Computed values

With PBE+D3(BJ)+U, we obtain for EuZn2P2 [P-3m1] a maximum site-projected spin moment of 6.704 Bohr magnetons.

With GGA-PBEsol, we obtain for FeNbO4 [F222] a maximum site-projected spin moment of 3.672 Bohr magnetons.

Calculations on a carbon dopant on a nitrogen site (C_N) (next to 3 Al and 3 Y) in Y2Sc2AlN5 [R3m] (dopant: C, 6.67%) with GGA-PBEsol yield a maximum site-projected spin moment of 0.245 Bohr magnetons.

With GGA-PBEsol, we obtain for a (11-20)-oriented RbGdS2 surface [R-3m] (film thickness 4.1 Å) a maximum site-projected spin moment of 6.798 Bohr magnetons.

With GGA-PBE, we obtain for a germanium dopant on an indium site (Ge_In) (4-fold site) in In2CS [R3m] (site fraction 1/14) a maximum site-projected spin moment of 0.128 Bohr magnetons.

Calculations on RuNbO4 [F222] with r²SCAN yield a maximum site-projected spin moment of 0.611 Bohr magnetons.

Calculations on SmScIr4 [F-43m] with GGA-PBEsol yield a maximum site-projected spin moment of 5.266 Bohr magnetons.

With optB86b-vdW, we obtain for Mn3Sn [P63/mmc] a maximum site-projected spin moment of 1.721 Bohr magnetons. In the lab, Mn3Sn (P63/mmc) shows an ordered moment of 3 μB (hexagonal, AB-stacked breathing kagome, for Mn, neutron diffraction).

Calculations on TiVO4 [Pmn21] with PBE+U yield a maximum site-projected spin moment of 0.997 Bohr magnetons.

Calculations on TiMnIr2Br12 [C2] with HSE yield a maximum site-projected spin moment of 4.523 Bohr magnetons.

Calculations on a sheet of CoCl2 [P-3m1] (2 layers) with DFT-LDA yield a maximum site-projected spin moment of 2.403 Bohr magnetons.

Calculations on SmMn2Si2 [I4/mmm] (under -3% of biaxial strain in the (001) plane (on the ordered crystal's own axes)) with GGA-PBEsol yield a maximum site-projected spin moment of 5.340 Bohr magnetons.

With vdW-DF, we obtain for MnO [R-3m] a maximum site-projected spin moment of 4.296 Bohr magnetons. When MnO (R-3m) is measured, the ordered moment is 4.45 μB (AF rB1 (rhombohedrally distorted B1), for Mn).

Calculations on CaCu3Ti4O12 [Im-3] with GGA-PBE yield a maximum site-projected spin moment of 0.557 Bohr magnetons. As measured, it has an ordered moment of 0.796 μB (for Cu, at 2 K, by neutron diffraction, on a single crystal).

With BLYP, we obtain for a 2D slab of MnPS3 (remark: not the ground state) a maximum site-projected spin moment of 4.003 Bohr magnetons.

With PW91, we obtain for an aluminum dopant on a germanium site (Al_Ge) in ordered Ge1.5Si1.5N4 [R3] (site fraction 1/6) a maximum site-projected spin moment of 0.087 Bohr magnetons.

Calculations on a 2D slab of H4FeMnO4 [P2/m] (1-layer slab) with rVV10 (remark: not the ground state) yield a maximum site-projected spin moment of 4.168 Bohr magnetons.

Calculations on a 2D slab of Li2ReCl6 [R-3] (1-layer slab) with DFT-LDA yield a maximum site-projected spin moment of 2.205 Bohr magnetons.

Calculations on Li2MgMn3O8 [R-3m] with r²SCAN yield a maximum site-projected spin moment of 2.573 Bohr magnetons. Experiment gives Li2MgMn3O8 (cation-ordered cubic spinel, P4332) an ordered moment of 3 μB (powder, for Mn, 1.8 K, SQUID magnetisation isotherm up to 7 T).

Calculations on As substituting for Se in a sheet of SiSSe (1 in 12) with GGA-PBE yield a maximum site-projected spin moment of 0.112 Bohr magnetons.

Calculations on MgMn2O4 [I41/a] with GGA-PBEsol (remark: not the ground state) yield a maximum site-projected spin moment of 3.622 Bohr magnetons.

Calculations on MnFeTe2 [P-3m1] with RPBE yield a maximum site-projected spin moment of 3.704 Bohr magnetons.

With DFT-LDA, we obtain for CoRu15Ge8Si8 [P1] a maximum site-projected spin moment of 0.617 Bohr magnetons.

Calculations on a 2D slab of VSe2 with r²SCAN (remark: doubtful) yield a maximum site-projected spin moment of 1.264 Bohr magnetons.